Calculated properties

Hf5Mo [Cmmm], on the lattice of Ta5Mo by r2SCAN meta-GGA → lowest q = 0 optical phonon frequency ν_opt (minus sign if imaginary) 39.85 cm⁻¹
Sn2GePb2 [R-3m] by DFT (PBEsol) → ΔEf 0.20 eV/atom
Cd2Zn2S3Se [R3m] by DFT (PBEsol) → reciprocal of the direction-averaged inverse hole effective mass 0.290 m₀, GH 22.69 GPa, Young's modulus (Voigt–Reuss–Hill average) 61.00 GPa, elastic stiffness constant C11 99.32 GPa, elastic stiffness constant C12 47.62 GPa
Cd5STeSe3 [P1] by PET-OMAD-S (machine-learned potential) → GH 14.60 GPa, Young's modulus (Voigt–Reuss–Hill average) 39.93 GPa, maximum zone-centre phonon frequency ω_max of the modelled cell 261.6 cm⁻¹, ΔH_mix relative to Cd5STe4 (I-4) and Cd5SSe4 (I-4) 4.452 meV atom⁻¹, Poisson's ratio (Voigt–Reuss–Hill average) 0.367, longitudinal sound speed in the polycrystalline material 3.529 km/s
Nb3Cr [P4/mmm] by optPBE-vdW (remark: without LO-TO splitting) → highest Γ-point phonon frequency 262 cm⁻¹
TiPdAu2 [Pmmn] by MACE-MPA-0 (machine-learned potential) → average volume per atom 16.5 Å^3/atom
AuPt2Zn [I-4m2], -2% (001) biaxial strain by MACE-MPA-0 (machine-learned potential) → lowest q = 0 optical phonon frequency ν_opt (minus sign if imaginary) 66.91 cm⁻¹
InWN3 [P21/m] by DFT (PBEsol) → volumetric mass density 7.422 g/cm³, ⟨dNN⟩ 1.931 Å, unit-cell edge length a 5.761 Å, unit cell dimension b 3.425 Å, c 7.858 Å, β angle of the conventional unit cell 100.6 °
KHg2AlS4 [I222], under 1 GPa pressure by SevenNet-l3i5 (machine-learned potential) → average volume per atom 26.3 Å^3/atom
MgGa2GeN4 [I-42m], -0.5% uniaxial strain along [001] by r2SCAN meta-GGA → energy difference ΔE with respect to the unstrained lattice 0.119 meV atom⁻¹, σ (uniaxial, tension positive) -0.656 GPa
rocksalt ZrN [Fm-3m], ε_[001] = +2.4%, uniaxial by DFT (PBEsol) → density of states within about 0.2 eV of the Fermi energy 0.333 states/eV per atom, avg. Fermi velocity vF 10.01 10⁵ m/s, directionally averaged bare plasma frequency 8.814 eV, Drude plasma frequency for light polarized in the basal plane 8.910 eV, Drude ħω_p (c-axis component) 8.617 eV, product of resistivity and electron mean free path, averaged over directions 6.651 10⁻¹⁶ Ω m²; vs experiment: ZrN (Fm-3m): plasma energy 8.08 eV (film, Drude-Lorentz fit to a published dielectric function), plasma energy 7.35 eV (film, 295 K, Drude-Lorentz fit to published optical spectra)
In2GaSbAs2 [I-4m2] by PET-MAD-S 1.6 (machine-learned potential) → elastic stiffness constant C44 35.17 GPa, Poisson's ratio (Voigt–Reuss–Hill average) 0.281, estimated Vickers hardness (empirical correlation) 4.090 GPa, longitudinal sound speed in the polycrystalline material 4.002 km/s, polycrystalline transverse sound velocity 2.209 km/s, elastic Debye temperature θD 240.0 K
NbRhGe [F-43m] by DFT (PBEsol) → compression modulus 193 GPa
Sr4ZnCdP2As2 [Pm] by TASK → reciprocal of the direction-averaged inverse hole effective mass 0.287 m₀
NaPt2Te3 [R-3m] by evGW0@r2SCAN → calculated min. direct gap 0.955 eV
ordered Al2Se1.5S1.5 [Cm], ε_[001] = -1%, uniaxial by rVV10 → average volume per atom 21.8 Å^3/atom
VMnIn2 [F-43m] by HSE06 hybrid DFT (remark: without LO-TO splitting) → highest Γ-point phonon frequency 155 cm⁻¹
Ta2O5 [Cmmm] by revPBE0 → calculated energy gap 4.44 eV; vs experiment: Ta2O5 (phase not stated): band gap 4.0 eV (n-type)
Cd3SbBrCl2 [Pm] by SCAN (remark: doubtful: it includes the strain energy of another functional's geometry) → ΔH_mix relative to Cd3SbBr3 (Pm) and Cd3SbCl3 (Pm) -0.043 meV atom⁻¹
NaLuS2 [R-3m], under biaxial strain of +3% in the (0001) plane, other dimensions fixed by DD-RSH-CAM → calculated energy gap 4.30 eV
ZnCuSi [F-43m] by r2SCAN+D3(BJ) → calculated energy gap 0.00 eV
Sb2Al3N5 [I-4m2], under 3 GPa pressure by DFT (PBEsol) → average volume per atom 12.7 Å^3/atom
Hf4CuGaC2 [P-6m2] by r2SCAN meta-GGA → calculated energy gap 0.00 eV
TaVCSe2 [P3m1] by PBEsol+DMFT → calculated energy gap 0.00 eV